At the PBE level, Ru4Ge3Si (R3, no. 146) (-1% biaxial strain in the (11-20) plane) shows an atomic volume of 14.1 Å³/atom.

At the PBE level, Cu3Al5 (Pm, no. 6) (-2.4% biaxial strain in the (001) plane) shows an atomic volume of 14.2 Å³/atom.

When RuAl (Pm-3m) is measured, the volume is 13.39 Å³/atom (diffraction). According to MACE-MPA-0 (machine-learned potential), B2 RuAl (Pm-3m) has an atomic volume of 13.6 Å³/atom.

In experiments on V2C (Pbcn), the volume is 10.99 Å³/atom (diffraction). At the PBEsol level, V2C (Fd-3m) shows an atomic volume of 10.7 Å³/atom.

At the LDA level, Sb2As2Se3Te3 (Pm, no. 6) shows an atomic volume of 27.6 Å³/atom.

According to PET-OMat-S (machine-learned potential), LaVO2S (P4/mmm, no. 123) (at 4 GPa) has an atomic volume of 15.0 Å³/atom.

At the PBE level, Cd2SSe (R-3m, no. 166) shows an atomic volume of 22.2 Å³/atom.

At the LDA level, Cd3Se2Te (P3m1) (+1% biaxial strain in the (0001) plane) shows an atomic volume of 29.8 Å³/atom.